DFT results

crystal; symmetry; case; theory; remark; result; experiment
MgCdSTe; Pmm2; -4.5% biaxial strain in the (001) plane; PBEsol on HSE06 bands with spin–orbit coupling; doubtful; "isotropic average of the electron mobility at T = 300 K 330.2 cm²/(V s); electron mobility (strain-plane average, 300 K) 316.9 cm²/(V s); out-of-plane electron mobility at 300 K under in-plane strain 356.7 cm²/(V s); Tr(μ_h)/3 at T = 300 K 32.68 cm²/(V s); mean in-plane hole mobility at 300 K (plane of strain) 45.76 cm²/(V s); out-of-plane hole mobility at 300 K (normal to the strain plane) 6.538 cm²/(V s)"; -
PbSi4C; Imm2; -; HSE06 hybrid DFT; without LO-TO splitting; highest-frequency Γ mode without LO–TO splitting 664 1/cm; -
W3MoSe2Te6; P3m1; uniaxial strain ∥ [1-100]: +2.4%; r2SCAN+rVV10; -; "unit cell dimension a 3.533 Å; c-axis length 27.79 Å; theoretical density 8.808 g/cm3; average nearest-neighbor distance ⟨d_NN⟩ 2.676 Å; minimum first-shell distance around W 2.572 Å; maximum first-shell bond length around tungsten 2.729 Å"; -
Sn2SiGe5; Cm; -; DFT-LDA; -; mixing energy relative to SnSi3 and SnGe3 in the Cm structure -0.256 meV/atom; -
In2AsSb; P3m1; -; DFT (PBEsol); -; "G_VRH 21.61 GPa; Young's modulus E in the Hill approximation 56.34 GPa; C11 78.33 GPa; C12 36.57 GPa; C13 26.48 GPa; C33 94.25 GPa"; -
MnFeNi10; C2/m; -; DFT (PBEsol); -; bulk elastic modulus 222 GPa; -
α-SnS; -; ε_biax = +1% in the (100) plane; SCAN+rVV10; -; calculated minimum direct band gap 1.498 eV; unstrained SnS (orthorhombic, Pnma): smallest direct gap 1.3 eV (approximate)
B8 AlAs; -; ε_biax = +2.4% in the (0001) plane; r2SCAN meta-GGA; -; "near-Fermi-level density of states (DOS, window half-width ≈ 0.2 eV) 0.121 states/eV per atom; total energy per atom referenced to zero strain 11.85 meV/atom; mean biaxial stress (tension positive) 4.348 GPa"; -
Ga5NAs4; I-4; -; r2SCAN meta-GGA; -; minimum optical phonon frequency ω_min at the Γ point (imaginary modes negative) 97.67 1/cm; -
BaPtO3; Cmcm; -; r2SCAN meta-GGA; -; enthalpy of formation -1.61 eV per atom; -
KAgBr2; P4/nmm; -; DFT (PBEsol); -; "average electronic part of the relative permittivity 3.639; direction-averaged n(0) 1.908; birefringence (n_e − n_o) -0.091"; -
NbLiCu4; F-43m; -; r2SCAN meta-GGA; -; calculated energy gap 0.00 eV; -
La2Ta3NbIr4; C222; -; SCAN; doubtful: it includes the strain energy of another functional's geometry; enthalpy of formation -0.77 eV per atom; -
In2Al2P3Sb; R3m; +1% biaxial strain in the (11-20) plane; DFT (PBEsol); -; calculated minimum direct band gap 0.237 eV; -
Al5P2AsSb2; I-4m2; -; DFT-LDA; -; calculated minimum direct band gap 0.788 eV; -
Zr3Ti3Ge2Sb; P-62m; -; HSE06 hybrid DFT; -; atomic volume 18.7 Å^3/atom; -
CaLa2Zn; P4/mmm; +1.6% (100) biaxial strain, out-of-plane dimension fixed; MS-PBEl; -; "near-Fermi-level density of states (DOS, window half-width ≈ 0.2 eV) 1.070 states/eV per atom; avg. Fermi velocity v_F 2.499 10⁵ m/s; total energy per atom referenced to zero strain 2.550 meV/atom; mean biaxial stress (tension positive) 0.822 GPa"; -
Sr3As2; P-3m1; -; DFT (PBEsol); -; "theoretical density 4.340 g/cm3; average nearest-neighbor distance ⟨d_NN⟩ 3.131 Å; unit cell dimension a 5.208 Å; c-axis length 6.723 Å; d_avg (Sr site to first-shell neighbours) 3.202 Å"; -
Cs2O; P-3m1; -; r2SCAN+rVV10; without LO-TO splitting; highest-frequency Γ mode without LO–TO splitting 294 1/cm; -
CaGeIn4Se8; R3m; -; TM; doubtful: it includes the strain energy of another functional's geometry; enthalpy of formation -0.63 eV per atom; -
Y2Al2Se; R-3m; -; DFT (PBEsol); -; "minimum optical phonon frequency ω_min at the Γ point (imaginary modes negative) 130.3 1/cm; phonon resistivity ρ_ph perpendicular to c at T = 300 K 30.15 μΩ cm; ρ_ph(300 K) along c 31.93 μΩ cm; λ_ep 0.223; electron mean free path λ (300 K) 13.95 nm"; -
Pd2InF8; C2/m; -; rVV10; -; enthalpy of formation -1.74 eV per atom; -
Sc2HfN3; Immm; -; HSE06 hybrid DFT; -; bulk elastic modulus 240 GPa; -
MgZrGa2; P4/mmm; -; MACE-MPA-0 (machine-learned potential); -; atomic volume 18.3 Å^3/atom; -
Y2Co2Te; P-6m2; -; HSE06 hybrid DFT; doubtful; enthalpy of formation -0.77 eV per atom; -
WNb2Al9; Fmmm; -; HSE06 hybrid DFT; -; atomic volume 15.4 Å^3/atom; -
InPbSb; P63mc; -; HSE06 hybrid DFT; -; bulk elastic modulus 22 GPa; -
SrMgTi2N4; P4mm; -; r2SCAN meta-GGA; doubtful; conduction-band effective mass 0.32 m₀; -
ZnPd5As; P4/mmm; -; DFT (PBEsol); -; "near-Fermi-level density of states (DOS, window half-width ≈ 0.2 eV) 0.430 states/eV per atom; G_VRH 61.32 GPa; Young's modulus E in the Hill approximation 164.8 GPa; C11 235.8 GPa; C12 143.7 GPa; C13 149.2 GPa"; -
CuAgCoBr4; I-4; -1.5% uniaxial strain along [110]; HSE06 hybrid DFT; -; largest single-site spin moment (m_max) 2.657 μB; -
AgMn2TlTe4; I-42m; -; MS0; -; enthalpy of formation -0.30 eV per atom; -
rhombohedral KNbO3; -; -; r2SCAN meta-GGA; -; atomic volume 13.0 Å^3/atom; KNbO3 (P4mm): volume 12.98 Å³/atom (diffraction)